First-principles data

At the BEEF-vdW level, Bi2Mo3O12 (P21/c) (remark: it relaxed far from the starting structure) shows an a of 7.613 Å, a unit cell dimension b of 12.198 Å, a c-axis length of 11.947 Å and an interaxial angle β of 108.55 °.
According to PBE0, Nb3CuO8 (P2_1/c) has an a of 7.573 Å, a unit cell dimension b of 5.041 Å, a c-axis length of 15.449 Å and an interaxial angle β of 107.00 °. In the lab, it shows a = 7.536 Å (powder X-ray diffraction, on the paper's own axes).
According to vdW-DF-cx, Ga3Sc5 (P6_3/mcm) has an a of 8.025 Å and a c-axis length of 5.864 Å. Experimentally, it has a = 8.067, c = 6.036 Å (Si3Mn5 type).
According to HSE06, Cu2O(SO4) (C2/m) has an a of 9.448 Å, a unit cell dimension b of 6.353 Å, a c-axis length of 7.797 Å and an interaxial angle β of 123.45 °. In experiments on it, a = 9.37, b = 6.319, c = 7.639 Å (on the paper's own axes).
According to PBEsol, cubic cesium sodium iron chloride has an a of 10.263 Å. Experiment gives it a = 10.34 Å (300 K, diffraction).
According to r²SCANh, thenardite (sodium sulphate) (Fddd) has an a of 5.843 Å, a unit cell dimension b of 9.713 Å and a c-axis length of 12.234 Å. Measurements on it find a = 5.86 Å (oF56, on the paper's own axes).
At the r²SCAN level, hexagonal ReB2 (P63/mmc) shows an a of 2.902 Å. When it is measured, a = 2.899 Å (hexagonal ReB2, synchrotron powder XRD).
At the B3LYP level, InBa3S4Cl (I4/mcm) shows an a of 8.572 Å and a c-axis length of 14.671 Å. In experiments on it, a = 8.361, c = 14.381 Å (296 K, diffraction).
At the HSE06 level, post-perovskite calcium iridate shows an a of 3.162 Å, a unit cell dimension b of 9.846 Å and a c-axis length of 7.232 Å. As measured, it has a = 3.136, b = 9.882, c = 7.299 Å (205 K, diffraction, on the paper's own axes).
According to PBE0, KInTe2O6 (Pnma) has an a of 13.477 Å, a unit cell dimension b of 5.837 Å and a c-axis length of 8.514 Å. When KInTe2O6 (Pnma) is measured, a = 13.304, b = 5.834, c = 8.251 Å (298 K, diffraction, on the paper's own axes).
According to HSE06+D3, CsCl-type thallium(I) chloride (remark: D3 may have made this false) has an a of 3.794 Å. In the lab, it shows a = 3.842 Å.
According to HSE06, Lu5Si3 (P6_3/mcm) has an a of 8.231 Å and a c-axis length of 6.174 Å. Experiment gives Lu5Si3 (P63/mcm) a = 8.21 Å.
According to r²SCAN, scheelite-type calcium tungsten oxide has an a of 5.241 Å and a c-axis length of 11.345 Å. In the lab, it shows a = 5.242, c = 11.372 Å (scheelite, 298 K, X-ray diffraction).
At the r²SCANh level, delta-tantalum mononitride shows an a of 4.386 Å. As measured, it has a = 4.358 Å (powder).
According to AM05, scacchite (MnCl2) (R-3m) (remark: it relaxed far from the starting structure) has an a of 3.664 Å and a c-axis length of 27.375 Å. Experimentally, it has a = 3.711, c = 17.59 Å (scacchite, 298 K, X-ray diffraction).
According to optB86b-vdW, matlockite-type bismuth chloride oxide has an a of 3.909 Å and a c-axis length of 7.373 Å. When it is measured, a = 3.898, c = 7.395 Å (tetragonal).
At the optB86b-vdW level, CoLaGe3 (I4mm) shows an a of 4.339 Å and a c-axis length of 9.844 Å. Measurements on it find a = 4.351, c = 9.872 Å (tetragonal BaNiSn3 type, 300 K, powder X-ray diffraction).
At the AM05 level, beta-gallium(III) oxide shows an a of 12.319 Å, a unit cell dimension b of 3.053 Å, a c-axis length of 5.820 Å and an interaxial angle β of 103.75 °. In experiments on it, a = 4.982, c = 13.433 Å (298 K, on the paper's own axes).
According to LDA, Co2TiGa (Fm-3m) has an a of 5.688 Å. In the lab, it shows a = 5.848 Å (298 K).
At the PBE+D3 level, Zn2GeO4 (R-3) shows an a of 14.353 Å and a c-axis length of 9.599 Å. Measurements on it find a = 14.22, c = 9.48 Å.
At the LDA level, Ca2ZnSi2O7 (P-421m) shows an a of 7.700 Å and a c-axis length of 4.907 Å. Experimentally, Ca2ZnSi2O7 (P-421m) has a = 7.87, c = 5.01 Å (melilite, 298 K, X-ray diffraction).
According to PBE+D3, rhombohedral antimony(III) telluride has an a of 4.273 Å and a c-axis length of 29.932 Å. Experimentally, it has a = 4.264, c = 30.458 Å.
According to r²SCAN+D3, InHfPd2 (Fm-3m) has an a of 6.513 Å. In experiments on it, a = 6.534 Å (polycrystal, powder X-ray diffraction).
According to PBE, Sr(OH)2 (strontium hydroxide) (Pnma) has an a of 10.075 Å, a unit cell dimension b of 3.963 Å and a c-axis length of 6.081 Å.
According to revPBE+D3, orthorhombic PtSi (Pnma) has an a of 5.541 Å, a unit cell dimension b of 3.564 Å and a c-axis length of 5.899 Å. As measured, PtSi (Pnma) has a = 5.577, b = 3.587, c = 5.916 Å (diffraction, on the paper's own axes).
According to optB88-vdW, Bi2I4O13 (P2_12_12_1) has an a of 5.701 Å, a unit cell dimension b of 12.406 Å and a c-axis length of 16.978 Å. In experiments on Bi2I4O13 (P212121), a = 5.683, b = 12.394, c = 16.849 Å (163 K, diffraction, on the paper's own axes).
At the AM05 level, rocksalt thorium mononitride (Fm-3m) shows an a of 5.123 Å. Measurements on it find a = 5.167 Å (rocksalt).
At the r²SCAN+D4 level, InYBa2Se5 (Cmc2_1) shows an a of 4.275 Å, a unit cell dimension b of 18.887 Å and a c-axis length of 13.373 Å. As measured, InYBa2Se5 (Cmc21) has a = 4.252, b = 18.74, c = 13.271 Å (153 K, diffraction, on the paper's own axes).
According to r²SCAN+D4, Cr3C2 (Pnma) has an a of 5.523 Å, a unit cell dimension b of 2.789 Å and a c-axis length of 11.463 Å. As measured, it has a = 5.533, b = 2.829, c = 11.472 Å (diffraction, on the paper's own axes).
At the B3LYP level, KAg11V4O16 (Pbca) shows an a of 10.430 Å, a unit cell dimension b of 18.054 Å and a c-axis length of 10.849 Å.
According to rev-vdW-DF2, NaV2O4 (C2/c) has an a of 11.930 Å, a unit cell dimension b of 5.603 Å, a c-axis length of 4.886 Å and an interaxial angle β of 105.92 °.
According to PBE0, Hg3Tl2Te4 (C2/c) has an a of 13.160 Å, a unit cell dimension b of 7.364 Å, a c-axis length of 14.422 Å and an interaxial angle β of 116.46 °.